(110) tetragonal CoNi3 surface in P4/mmm, d_slab = 3.5 Å by DFT (r2SCAN) (remark: doubtful: it includes the strain energy of another functional's geometry) -> surface energy 2.49 J/m²
tetragonal As3CsMg4 in P4/mmm, point defect V_Cs^{0}, pure-element reservoirs, 32-atom supercell by vdW-DF-cx -> formation energy 3.82 eV
NbMo3 in R-3m, (0001) surface, 5.5 Å film by DFT (PBEsol) -> surface energy 3.32 J/m²
triclinic La2PdPtY3 in P-1 by DFT (PBEsol) -> mean distance from Pd to its 7 nearest neighbours 2.946 Å
orthorhombic Ca2CuO3 (dicalcium cuprate) in Immm by HISS -> density of states within about 0.4 eV of the Fermi level 0.095 states/eV per atom
orthorhombic CaCu2Pd2Zn2 in Imm2 by DFT (PBEsol) -> volume 15.3 Å³ per atom
rhombohedral SSb2Se2 in R3m by TASK -> computed smallest direct gap 0.997 eV; vs observed: SSb2Se2 (alloy, Pnma): band gap = 1.25 eV (nanostructure, optical absorption)
tetragonal AgRh4Sn3Sr2 in P-4m2, point defect V_Sn^{0} (4-fold site), supercell size: 30 atoms by DFT (PBEsol) -> density of states within about 0.4 eV of the Fermi level 0.454 states/eV per atom
trigonal Co5Ge4Ni2 in P3m1, point defect Co_Ni^{0} (14-fold site), pure-element reservoirs, 33-atom supercell by DFT (r2SCAN) -> formation energy 0.40 eV
orthorhombic Pb5S3SeTe in Imm2, point defect V_Pb^{0} (site 1 of 5), pure-element reservoirs, 30-atom supercell by MACE-MPA-0 (machine-learned potential) -> formation energy 1.32 eV
rhombohedral BiBr6CsLi2 in R-3, point defect Ni_Li, 1 of 6 replaced by PET-OMat-S (machine-learned potential) -> substitution energy 3.44 eV
(100) tetragonal AgAuCa6 surface in I4/mmm, d_slab = 10.4 Å by optB88-vdW -> work function 2.95 eV
(100) tetragonal Ni2SnTi2 surface in P42/mnm, d_slab = 6.7 Å by GAM -> density of states within about 0.2 eV of the Fermi level 0.968 states/eV per atom
monoclinic AgNiSr3 in C2/m by SCAN+rVV10 -> density of states within about 0.2 eV of the Fermi level 0.788 states/eV per atom
triclinic Ba2LaO6Ru in P-1, point defect V_Ba^{0}, supercell size: 30 atoms by DFT (PBEsol) (remark: not the ground state; doubtful) -> net spin moment of the cell 3.013 μB, largest spin moment on one atom 1.290 μB
(001) orthorhombic Ba2F6Pb surface in Immm, d_slab = 6.4 Å by r2SCAN+rVV10 -> electron affinity 0.30 eV
stannite-type Cu2SiTe4Zn, point defect Cr_Zn, 1 of 4 replaced by DFT (r2SCAN) -> net spin moment of the cell 4 μB, largest spin moment on one atom 3.905 μB
(010) orthorhombic Cr2MnO8W surface in Cmmm, d_slab = 9.6 Å by DFT (PBEsol) (remark: not the ground state) -> magnetic moment 0.72 μB per atom
CaTi2O4-type magnesium chromite, point defect S_O (next to 3 Cr and 2 Mg), 1 of 24 replaced by PBEsol+DMFT (remark: not the ground state) -> largest lasting moment of a d shell in the paramagnet 2.933 μB, largest instantaneous moment of a d shell 3.095 μB
orthorhombic Ag2CoCu2 in Fmmm by hybrid DFT (HSE06) -> computed band gap 0.00 eV
(0001) rhombohedral AuPd3Sb6Sn2 surface in R-3, d_slab = 11.3 Å by DFT (r2SCAN) -> density of states within about 0.2 eV of the Fermi level 0.415 states/eV per atom
(11-20) trigonal Ag2KRbTe2 surface in P-3m1, d_slab = 11.8 Å by hybrid DFT (HSE06) -> computed band gap 2.02 eV
(010) monoclinic S2SnSr surface in P21/m, d_slab = 6.2 Å by DFT (PBEsol) -> ionization energy 4.43 eV
Mn3ReAu4Ga8 in Fmm2 by DFT (r2SCAN) (remark: doubtful: it includes the strain energy of another functional's geometry) -> formation energy -0.12 eV per atom
BaBiO3 in P-1 by DFT (r2SCAN) -> volume 16.6 Å³ per atom; vs observed: BaBiO3 (C2/m): volume = 16.42 Å³/atom (diffraction)
monoclinic Ag2Cr2S6Sb in C2/m by GW (G₀W₀@r2SCAN) -> computed widest gap near the Fermi level 0.802 eV, computed gap between filled and empty levels 0.802 eV
BaSr2Mg in C2/m, neutral Sr-on-Ba antisite, 32-atom cell by hybrid DFT (HSE06) -> density of states within about 0.4 eV of the Fermi level 0.965 states/eV per atom
(110) tetragonal AuC2Na surface in P4/mmm, d_slab = 13.1 Å by r2SCAN+D3(BJ) -> ionization energy 5.56 eV
rhombohedral In4MgMnS8 in R3m, point defect Hg_In (4-fold site), 1 of 8 replaced by DFT (r2SCAN) (remark: not the ground state) -> density of states within about 0.4 eV of the Fermi level 0.127 states/eV per atom, spin polarisation near the Fermi level 99.90 %, net spin moment of the cell 8.998 μB, largest spin moment on one atom 4.289 μB
kesterite-type Cu2GeTe4Zn, point defect Pt_Cu (site 2 of 2), 1 of 8 replaced by MS0 (remark: doubtful: it includes the strain energy of another functional's geometry) -> substitution energy 0.28 eV
Ga4NPAs2 in P-4m2 by DFT (r2SCAN) -> computed widest gap near the Fermi level 0.383 eV, computed gap between filled and empty levels 0.383 eV
zinc metasilicate ilmenite, point defect Rh_Si, 1 of 8 replaced by HLE16 -> net spin moment of the cell 1 μB, largest spin moment on one atom 0.604 μB